DFT results

Formula  Symmetry  System  Method  Result  experiment
Nb5Re  Cmmm, no. 65  -  r2SCAN meta-GGA  shear modulus 49 GPa; Young's modulus 136 GPa  -
Tl4SiS4  Cc, no. 9  neutral Si vacancy  r2SCAN+rVV10  ΔM_tot per vacancy 0.00 Bohr magnetons  -
NdAsTe  Pnma  -  r2SCAN+rVV10  crystal density 7.11 g/cm³; E_hull (compound itself excluded from the hull) -79 meV per atom  -
BaSn3O4  P-62c  (10-10) surface  r2SCAN meta-GGA  E_surf 0.39 J/m²  -
Co2P5O16  P2/c  -  r2SCAN meta-GGA  ΔEf -1.98 eV atom⁻¹  -
zinc blende ZnPo  -  -  r2SCAN+rVV10  magnetization M 0.00 μ_B/atom  -
PtAuAsS2  Cmc2_1, no. 36  -  HSE06 hybrid DFT  calculated energy gap 0.54 eV  -
(101)-oriented GaAl2N3 surface  Cm, no. 8  -  band alignment in G0W0 (on r2SCAN's bands)  E_vac − E_CBM (G_0W_0) 2.09 eV; G0W0 driving force for photocatalytic hydrogen evolution at pH 7 1.94 eV; OER overpotential χ(O₂) supplied by the G₀W₀ valence band edge at pH 7 2.11 eV; limiting driving force for water splitting at pH 7 on the most stable surface (G0W0) 1.94 eV  -
wurtzite indium arsenide  P6_3mc, no. 186  -  HSE06+D3  volume per atom 27.3 Å³/atom  InAs (F-43m): volume 27.79 Å³/atom (diffraction)
Sr2Cu5Al5  Amm2, no. 38  -  r2SCAN meta-GGA  ΔEf -0.28 eV atom⁻¹  -
Bi10Mo3O24  C2, no. 5  -  HSE06 with spin-orbit coupling  difference between the direct and fundamental band gaps (HSE06+SOC) 0.04 eV; SOC-induced band gap narrowing (HSE06) 0.20 eV  -
rhombohedral Ca3SiO5  R3m  -  HSE06 hybrid DFT  calculated energy gap 4.83 eV  -